r2SCAN run on tetragonal ZrTiZn2 in P4/mmm finished: formation energy = -0.27 eV per atom
r²SCAN+rVV10 run on tetragonal Ga4SiSb2Se in I-42m finished: lattice thermal conductivity in its best direction at 300 K by the Boltzmann equation in r2SCAN = 10.37 W/(m K)
Meep, on r²SCAN with the gap of HSE06 run on tetragonal RbLiZn2O3 in P4_2/mnm finished: efficiency of a flat lens's zone at 532 nm = 19 %
r2SCAN run on AcMg9Ag2 in I41/amd finished: formation energy = -0.16 eV per atom
G0W0 with spin-orbit coupling run on cubic Cd2Ge3O8 in P4_332 finished: computed band gap = 4.16 eV
r2SCAN run on Ti5InSb2 in I4/mcm, (001) surface finished: surface energy = 1.48 J/m²
r2SCAN run on orthorhombic Zr3GeN in Cmcm finished: phonon-limited resistivity at 300 K along the best direction in r2SCAN, with any correction for spin-orbit coupling = 19.95 μΩ cm
AMSET without the carriers' screening of phonons (r²SCAN's bands fitted to HSE06's, with spin-orbit coupling) run on Mg4CdSe5 in Cmc21, temperature: 900, bands: hse06, carriers: electrons, doping: 19 finished: mobility of electrons at 900 K by AMSET = 34 cm²/(V s), mobility of electrons at 900 K by AMSET along the second-best axis = 34 cm²/(V s), share of polar phonons in the pure crystal's scattering of electrons at 900 K = 96 %, rate at which polar phonons scatter electrons in the pure crystal at 900 K = 212.8 per ps, mobility with 10¹⁹ electrons per cm³ at 900 K by AMSET = 30 cm²/(V s), conductivity with 10¹⁹ electrons per cm³ at 900 K by AMSET = 48 S/cm
PBEsol run on tetragonal ditungsten boride in I4/m finished: magnetic moment = 0.00 μB per atom
r²SCAN+U run on triclinic Na2Cu5Si4O14 in P-1 (remark: with a line 85% as strong at 930 cm⁻¹) finished: strongest infrared line = 894 cm⁻¹
Meep, on r²SCAN+rVV10 run on tetragonal MnAl3 in I4/mmm finished: wire-grid extinction ratio at 365 nm = 35.6 dB, wire-grid transmittance at 365 nm = 67 %
PBEsol run on hexagonal SrNi2Ir3 in P6/mmm finished: density = 13.57 g/cm³, energy above competing phases = 22 meV/atom, states at Fermi level = 1.00 per eV per atom
r²SCAN+rVV10, for the best-conducting or the mean polarisation run on rhombohedral RbSn2Sb2 in R-3m (remark: above a zero of ε1 at 0.46 eV that is too damped to count) finished: energy of the lowest plasmon for the best-conducting or the mean polarisation = 11.49 eV
rev-vdW-DF2 run on orthorhombic GaTeCl in Pnnm finished: volume = 28.9 Å³ per atom; vs measured: volume 28.80 Å³/atom (diffraction)
r2SCAN run on monoclinic Sr5Al6 in C2/m finished: formation energy = -0.22 eV per atom
r²SCAN with the coupling to phonons run on orthorhombic Ni3RhZn4 in Pmmm finished: Sommerfeld coefficient γ in r2SCAN, with any correction for spin-orbit coupling = 4.86 mJ/(mol K²)
r²SCAN+rVV10 run on orthorhombic Hf3Zn5 in Cmcm finished: volume = 16.6 Å³ per atom
linear response in r²SCAN run on Li3Au13 in Im-3m finished: electron-phonon coupling λ = 0.29
r²SCANh run on orthorhombic NaErTi2O6 in Pmn2_1 (remark: 4f moments left out) finished: magnetic moment = 0.00 μB per atom
strained cells' levels (r²SCAN, without spin-orbit coupling) run on kesterite Ag2ZnSnTe4 finished: holes' deformation potential = 3.0 eV
AMSET without the carriers' screening of phonons (r²SCAN's bands fitted to HSE06's, with spin-orbit coupling) run on rhombohedral AuScS2 in R-3m finished: mobility of electrons at 900 K by AMSET = 8 cm²/(V s), peak power factor with electrons at 900 K by AMSET = 21.9 μW/(cm K²), Seebeck coefficient with 10¹⁹ electrons per cm³ at 900 K by AMSET = -531 μV/K, peak figure of merit with electrons at 900 K for an assumed lattice = 1.10, mobility of electrons at 900 K by AMSET along the second-best axis = 9 cm²/(V s), rate at which polar phonons scatter electrons in the pure crystal at 900 K = 277.5 per ps
Boltzmann equation in r²SCAN run on tetragonal Ba3Hf2O7 in I4/mmm finished: share of the lattice thermal conductivity that is tunnelling between modes at 300 K by the Boltzmann equation in r2SCAN = 9.00 %, ratio of the best direction's lattice thermal conductivity to the worst's at 300 K by the Boltzmann equation in r2SCAN = 1.90, lattice thermal conductivity in its worst direction at 300 K by the Boltzmann equation in r2SCAN = 2.70 W/(m K), mean width of the phonons, as a share of their frequency, at 300 K by the Boltzmann equation in r2SCAN = 2.79 %, mean lattice thermal conductivity in r2SCAN at 300 K = 4.3 W/(m K)
Boltzmann equation in r²SCAN run on rhombohedral ZnPtF6 in R-3, temperature: 300 finished: mean lattice thermal conductivity in r2SCAN at 300 K = 6.87 W/(m K), lattice thermal conductivity in its worst direction at 300 K by the Boltzmann equation in r2SCAN = 6.01 W/(m K), ratio of the best direction's lattice thermal conductivity to the worst's at 300 K by the Boltzmann equation in r2SCAN = 1.43, mean width of the phonons, as a share of their frequency, at 300 K by the Boltzmann equation in r2SCAN = 2.70 %, share of the lattice thermal conductivity that is tunnelling between modes at 300 K by the Boltzmann equation in r2SCAN = 4.00 %
Meep, on r²SCAN run on rhombohedral MnCo in R-3m finished: contrast of the mask's dense lines = 93.3 %, mask's difference in best focus between two pitches = 13.4 nm